First-principles data

SevenNet-0 (machine-learned potential) run on B2 IrAl in #221 finished: E_form = -0.95 eV/atom; vs experiment: formation enthalpy -185 kJ/mol (give or take 0.018, by direct synthesis calorimetry)
MACE-MPA-0 (machine-learned potential) run on Ni2PtPd in #47 finished: modulus of rigidity (Hill average) = 80.58 GPa, isotropic Young's modulus in the Voigt–Reuss–Hill (VRH) scheme = 212.9 GPa, isotropic Poisson ratio (VRH) = 0.321, polycrystalline longitudinal elastic wave velocity vl = 4.840 km/s, polycrystalline transverse sound velocity = 2.483 km/s, elastic-constant Debye temperature TD = 349.4 K
MACE-MPA-0 (machine-learned potential) run on Bi2RuAlO6 in #148 finished: modulus of rigidity (Hill average) = 46.89 GPa, isotropic Young's modulus in the Voigt–Reuss–Hill (VRH) scheme = 123.6 GPa, isotropic Poisson ratio (VRH) = 0.318, polycrystalline longitudinal elastic wave velocity vl = 4.460 km/s, polycrystalline transverse sound velocity = 2.304 km/s, elastic-constant Debye temperature TD = 334.8 K
PBE run on BeGeAs2 in #160 finished: cell volume per atom = 20.4 Å³/atom
PBEsol run on BaEuNi4P4 in #12 finished: net spin moment = 0.70 μB per atom
rigid-ion Morse (force field) run on Sc2GeSiO7 in #8 finished: cell volume per atom = 12.1 Å³/atom
PET-MAD-S 1.6 (machine-learned potential) run on InGaTe2 in #140 finished: cell volume per atom = 31.3 Å³/atom
SevenNet-l3i5 (machine-learned potential) run on Mg3CuS4 in #187 finished: E_form = -1.01 eV/atom
PBEsol run on GeSb2Te4, two-dimensional structure, isotropic in-plane strain of +1.5% (remark: doubtful) finished: conduction band minimum below the vacuum level = 4.44 eV
mBJ run on Al2AsBi in #156 (remark: doubtful: the gap is so narrow that the bands may be inverted) finished: electron effective mass m* = 0.10 m_e
PBE run on HfZr2SnS8 in #82 finished: computed minimum direct band gap = 1.148 eV
HSE06@PBE run on Zr3HfO8 in #123 finished: computed band-gap energy = 5.37 eV
PBEsol run on Sn3Ge4Se4Te3 in R3m finished: E_form = -0.25 eV/atom
PBE run on Pb3Zr2TiO9 in Amm2, -3% biaxial strain in the (100) plane finished: strain energy per atom = 16.20 meV atom⁻¹, avg. in-plane stress (+ = tension) = -6.740 GPa
PBE run on MgZnF4 in #65 finished: one-third of the trace of the high-frequency dielectric tensor = 2.218
PBE run on WMoCuAl5 in P4/mmm, +3% biaxial strain in the (110) plane (remark: doubtful) finished: D(E) averaged from about 0.2 eV below to about 0.2 eV above EF = 0.140 states/eV per atom
PBEsol run on Hg4Se3Te in #156, with the lattice vectors of Cd4Se3Te finished: bulk elastic modulus = 54 GPa
WC run on NbRe3 in #65 finished: D(E) averaged from about 0.2 eV below to about 0.2 eV above EF = 0.975 states/eV per atom, Fermi-surface average of vF = 5.192 10⁵ m/s
MACE-MPA-0 (machine-learned potential) run on Zr4Ti2NbN7 in R-3m, -1% biaxial strain in the (0001) plane finished: cell volume per atom = 11.2 Å³/atom
PBE run on Pt8In2Bi in #123 finished: E_form = -0.27 eV/atom
LDA run on Mg2ZnO3 in #164, +3% strain along the [0001] axis, no transverse cell relaxation finished: electron effective mass m* = 0.29 m_e
PBE run on Nb2W3C2N3 in #187, (0001) biaxial strain, ε∥ = +2%, ε⊥ = 0 finished: D(E) averaged from about 0.2 eV below to about 0.2 eV above EF = 0.273 states/eV per atom, strain energy per atom = 21.02 meV atom⁻¹, avg. in-plane stress (+ = tension) = 15.12 GPa
r²SCAN run on ZrGeO4 in #119, at 4 GPa finished: electron effective mass m* = 0.60 m_e
r²SCAN run on SnGe2Si3N8 in #6, (010) biaxial strain, ε∥ = +2.4%, ε⊥ = 0 finished: computed minimum direct band gap = 2.562 eV